Calculations on Sn$_{3}$CsSb$_{3}$ [Pnma] with HSE06 yield a computed band gap of 0.90 eV. Calculations on AuGaSe2 [Ibam] with r²SCAN+rVV10 yield a computed band gap of 0.54 eV. Calculations on ordered Hg$_{0.5}$Zn$_{0.5}$Br$_{2}$ [R$\bar{3}$m] with HSE06 yield a computed band gap of 3.10 eV. Calculations on SnCa$_{6}$O$_{8}$ [Fm$\bar{3}$m] with HSE06 yield a computed band gap of 4.92 eV. Calculations on In$_{6}$AsP$_{5}$ [P31m] with G0W0 with spin-orbit coupling yield a computed band gap of 1.28 eV. Calculations on CoTe [P6$_{3}$/mmc] with r²SCAN yield a computed band gap of 0.00 eV. Calculations on Al$_{4}$AgK$_{3}$O$_{8}$ [P2$_{1}$/c] with HSE06 yield a computed band gap of 3.86 eV. Calculations on NaBa2Ir [Cmcm] with optB86b-vdW yield a computed band gap of 0.00 eV. Calculations on Cs2HfWB2O9 [C2221] with HSE06 yield a computed band gap of 5.60 eV. With HSE06, we obtain for PdTl$_{2}$As$_{4}$Se$_{8}$ [Cm] a computed band gap of 1.55 eV. As measured, CdSnP2 (I-42d) has a band gap of 1.17 eV. Calculations on chalcopyrite CdSnP2 [I-42d] with an optimally tuned hybrid with spin-orbit coupling yield a computed band gap of 1.07 eV. With HSE06, we obtain for LiAlGe5 [C2] a computed band gap of 0.89 eV. Calculations on FeCa$_{9}$O$_{10}$ [C2/m] with HSE06 yield a computed band gap of 3.28 eV. With DD-r²SCANH with spin-orbit coupling, we obtain for AgY$_{2}$KO$_{4}$ [P$\bar{3}$m1] a computed band gap of 5.31 eV. Calculations on BeZnS$_{2}$ [I$\bar{4}$2d] with HSE06 yield a computed band gap of 4.15 eV. Calculations on Rh$_{6}$VO$_{24}$P$_{5}$ [C2] with HSE06 yield a computed band gap of 2.88 eV. Calculations on Ce2NbCo2 [Immm] with revTPSS yield a computed band gap of 0.00 eV. Calculations on ordered Ge$_{0.9}$Si$_{0.1}$ [I$\bar{4}$m2] with HSE06 yield a computed band gap of 0.89 eV. With DD-r²SCANH with spin-orbit coupling, we obtain for SnRb$_{2}$Cl$_{2}$F$_{2}$ [Pnma] a computed band gap of 6.29 eV. With r²SCAN+rVV10, we obtain for Al$_{5}$Se$_{8}$ [R$\bar{3}$m] a computed band gap of 0.00 eV. Calculations on PHF$_{4}$ [P2$_{1}$2$_{1}$2$_{1}$] with HSE06 yield a computed band gap of 9.68 eV. In the lab, Y2O3 (Ia-3) shows a band gap of 5.6 eV (approximate). Calculations on Y$_{2}$O$_{3}$ [R$\bar{3}$] with HSE06 yield a computed band gap of 5.74 eV. With r²SCAN+D4, we obtain for CuTe [P4/nmm] a computed band gap of 0.00 eV. Calculations on Tl$_{4}$Ge$_{8}$S$_{3}$ [P$\bar{3}$m1] with HSE06 yield a computed band gap of 0.00 eV. With HSE06, we obtain for ErNaF$_{4}$ [P3] (remark: 4f levels left out) a computed band gap of 9.74 eV. Calculations on TlMgAs [P4/nmm] with HSE06 yield a computed band gap of 0.29 eV. Calculations on SnPd$_{3}$O$_{8}$ [P2$_{1}$/c] with HSE06 yield a computed band gap of 1.48 eV. With HSE06, we obtain for Be$_{2}$GeCN$_{4}$ [I$\bar{4}$] a computed band gap of 4.71 eV. Calculations on Sr$_{5}$P$_{3}$H [P6$_{3}$/mcm] with DD-RSH-CAM with spin-orbit coupling yield a computed band gap of 1.61 eV. With r²SCAN, we obtain for Nb$_{4}$ScC$_{4}$N [I4/mmm] a computed band gap of 0.00 eV. Calculations on CsRbGa$_{2}$TaO$_{9}$As [Pm] with DD-r²SCANH with spin-orbit coupling yield a computed band gap of 6.95 eV. Calculations on Ba$_{2}$KSiO$_{4}$F [I4/mcm] with G0W0 with spin-orbit coupling yield a computed band gap of 7.09 eV.